Computed values

When hexagonal Zr6PdSe2 (space group P-62m) is calculated with r2SCAN+SOC, the V/N is 20.1 Å³ per atom.
When orthorhombic Pt3Ag7 (space group Amm2) is calculated with EAM (force field), the V/N is 15.9 Å³ per atom.
We ran PBEsol on trigonal NaMgYI6 (space group P312) and found that its ε(0) is 8.6.
We ran rev-vdW-DF2 on trigonal WMo3Se3Te5 (space group P3m1) (biaxially strained by -1.5% in the (0001) plane) and found that its V/N is 22.9 Å³ per atom.
When hexagonal TiCuSi (space group P6_3/mmc) is calculated with OFR2, the heat of formation is -0.49 eV/atom.
We ran SevenNet-0 (machine-learned potential) on monoclinic InBiS2 (space group C2/m) (remark: without LO-TO splitting) and found that its highest optical phonon frequency at Γ is 308 1/cm.
We ran MS1 on NiPdAu7 (space group P-31m) (remark: doubtful: it includes the strain energy of another functional's geometry) and found that its heat of formation is 0.02 eV/atom.
We ran r²SCAN on AuNiSn (space group P-62m) and found that its volumetric mass density is 12.29 g/cm³, its ⟨dNN⟩ is 2.660 Å, its lattice constant a is 7.395 Å, its unit-cell parameter c is 3.203 Å and its avg. NN distance at the Au site (13 neighbors) is 2.943 Å.
When tetragonal Mg2Ti2Ir2InAl (space group P-4m2) (biaxially strained by -0.5% in the (001) plane) is calculated with PBEsol, the energy at which optical absorption first reaches 10 per micrometre is 1.356 eV, the optical reflectance for 589 nm light is 61.59 %, the refractive index n (λ = 589 nm) is 4.782, the 589 nm extinction coefficient is 4.046, the refractive index n (λ = 193 nm) is 1.803 and the 193 nm extinction coefficient is 2.378.
When WSnS2Se2 (space group R3m) (at 4.5 GPa) is calculated with LDA, the density of electronic states g(E) within roughly 0.2 eV on either side of the Fermi level is 0.219 states/eV per atom.
We ran PBE0 on HfSHCl (space group R3m) and found that its theoretical minimum direct band gap is 4.145 eV.
We ran DD-RSH-CAM on LaYGeN2O2 (space group P3m1) and found that its theoretical minimum direct band gap is 3.261 eV.
We ran vdW-DF3-opt2 on C2H6Zn (space group P21/c) and found that its V/N is 9.4 Å³ per atom. In the lab, C2H6Zn (P21/c) shows a volume of 10.61 Å³/atom (150 K, diffraction).
We ran LDA on orthorhombic MgZn2SSe2 (space group Cmc2_1) (remark: doubtful: it includes the strain energy of another functional's geometry) and found that its heat of formation is -0.93 eV/atom.
We ran Stillinger-Weber (force field) on Cd3Hg2Se5 (space group Imm2) and found that its V/N is 27.9 Å³ per atom.
When trigonal Mg3Cd3S4Se2 (space group P3m1) ((0001) in-plane biaxial strain of +3%, no out-of-plane cell relaxation) is calculated with M08-HX, the theoretical minimum direct band gap is 4.423 eV.
When tetragonal CaCu4As2 (space group P4_2/mnm) (at the lattice parameters of CaCu4P2) is calculated with HSE06, the theoretical band gap Eg is 0.00 eV.
We ran r²SCAN on trigonal In2Al4As3Bi3 (space group P3m1) (at the lattice parameters of In2Al4As3Sb3) and found that its incompressibility is 63 GPa.
We ran MACE-MPA-0 (machine-learned potential) on tetragonal Nb3Au4 (space group I4/mmm) and found that its wavenumber of the lowest-lying optical phonon at the Brillouin zone centre (negative if imaginary) is 51.82 1/cm.
We ran WC on tetragonal Cs3OsO4 (space group I4/mmm) and found that its magnetic moment is 0.12 Bohr magnetons per atom.
When CB4Cl6O (space group R3m) (at 1.5 GPa) is calculated with r2SCAN+D3(BJ) (remark: without LO-TO splitting), the highest optical phonon frequency at Γ is 2207 1/cm.
We ran SevenNet-l3i5 (machine-learned potential) on trigonal BaRuPtO6 (space group P-31m) and found that its heat of formation is -1.25 eV/atom.
We ran LDA (VWN) on tetragonal MgSc3Au2 (space group P4/mmm) and found that its density of electronic states g(E) within roughly 0.2 eV on either side of the Fermi level is 0.988 states/eV per atom.
When orthorhombic LaPdSi2 (space group Cmcm) (biaxially strained by +0.75% in the (001) plane) is calculated with HSE06, the V/N is 19.6 Å³ per atom.